DFT results

According to HSE, zinc-blende SiGe [F-43m] (at 3 GPa) has a calculated energy gap of 1.08 eV. As measured, Si0.5Ge0.5 (alloy, amorphous) has an optical gap of 1.45 eV (film, hydrogenated a-Si,Ge:H, about 50 at.% Ge, glow discharge, Tauc plot).
According to HSE06+D3(BJ), Hf2TiS5Se [Cm] (uniaxial strain ∥ [100]: +4.5%, transverse dimensions constant) has a lowest zone-centre optic mode frequency (negative when imaginary) of 51.12 cm-1.
At the SOGGA level, NaCuZnSnSe4 [I-4] shows a lowest zone-centre optic mode frequency (negative when imaginary) of 41.65 cm-1.
At the HSE level, Sr3Au2Mg2P4 [P-3m1] (remark: without LO-TO splitting) shows a top zone-centre optical mode of 344 cm-1.
According to r²SCAN, Mg4Se3Te [Cm] (uniaxial strain ∥ [010]: +1%, transverse dimensions constant) has a static k value of 7.1.
At the HSE06+D3 level, N [P63/mmc] (uniaxially strained by +4.5% along [11-20]) shows a lowest zone-centre optic mode frequency (negative when imaginary) of -48.84 cm-1.
At the HSE level, TiP-type ZrAs [P63/mmc] (at 10 GPa) shows a calculated energy gap of 0.00 eV. As measured, ZrAs (P63/mmc) at ambient pressure has a band gap of 0 eV (metallic, no gap).
According to MACE-MPA-0+D3(BJ) (machine-learned potential), Ga4Se5S [Cm] has a shear modulus (VRH average) of 14.43 GPa, a Young's modulus (Voigt–Reuss–Hill average) of 38.27 GPa, a largest normal-mode wavenumber at the simulation cell's Brillouin-zone center of 335.4 cm-1, a mixing energy relative to Ga2S3 and Ga2Se3 in the Cmc21 structure of 1.918 meV/atom and a ν (Hill average) of 0.326.
At the r²SCAN level, Sr3SiO5 [I4/mcm] shows a static k value of 18.9.
At the HSE level, HgZn2SeTe2 [Imm2] (uniaxially strained by +0.5% along [010]) (remark: without LO-TO splitting) shows a top zone-centre optical mode of 194 cm-1.
According to r2SCAN+SOC, SrRu2GeAs [I4mm] has a DOS within ~0.4 eV of EF of 0.464 states/eV per atom.
According to MS-PBEl, SrAs2Se4 [P1] has a conduction-band effective mass of 0.39 m₀.
According to GGA-PBEsol, TaIr2Cu [I4/mmm] (biaxially strained by +1.6% in the (001) plane, cell otherwise fixed) has a DOS within ~0.2 eV of EF of 0.545 states/eV per atom, a mean magnitude of the group velocity on the Fermi surface of 5.214 10⁵ m/s, an energy relative to the unstrained structure of 12.98 meV/atom and a mean in-plane normal stress in the tension-positive convention of 8.754 GPa.
According to GGA-PBEsol, Nb3V2Cr [Cmmm] (+2.4% biaxial strain parallel to (001)) has a lowest zone-centre optic mode frequency (negative when imaginary) of 118.9 cm-1.
At the PET-OMAD-S (machine-learned potential) level, CaMgAgGa [F-43m] (remark: without LO-TO splitting) shows a top zone-centre optical mode of 218 cm-1.
According to GGA-PBEsol, ZnInF5 [C2/c] has a conduction-band effective mass of 0.43 m₀.
According to PET-OMAD-S (machine-learned potential), B3P2N [P3m1] (remark: without LO-TO splitting) has a top zone-centre optical mode of 1100 cm-1.
According to HSE, CuAu [P6/mmm] has a lowest zone-centre optic mode frequency (negative when imaginary) of -47.52 cm-1.
At the GFN1-xTB (tight binding) level, VPd7 [I4/mmm] (+1% uniaxial strain along [110]) shows an energy relative to the unstrained structure of 0.459 meV/atom and a σ_uniaxial (tensile > 0) of 0.819 GPa.
According to HSE, Mg2BN2Cl [C2/c] has a volume of 15.0 Å³/atom. When Mg2BN2Cl (Pbca) is measured, the volume is 14.26 Å³/atom (diffraction).
At the LDA level, AuAg2Zn [P4/mmm] (on the lattice of AuCu2Zn) shows a DOS within ~0.2 eV of EF of 0.272 states/eV per atom and a mean magnitude of the group velocity on the Fermi surface of 10.85 10⁵ m/s.
At the WC level, SrPbAlTaO6 [F-43m] shows a volume of 11.9 Å³/atom.
According to GGA-PBEsol, Mo2Ge3 [I4/mmm] has a lowest zone-centre optic mode frequency (negative when imaginary) of 117.1 cm-1.
At the r2SCAN+rVV10 level, Au2RuBr6 [R-3] (fixed Ag2RuBr6 cell) shows an average nearest-neighbor distance of 2.557 Å and a mean distance d_avg of the 6 nearest atoms from the Au site of 2.792 Å.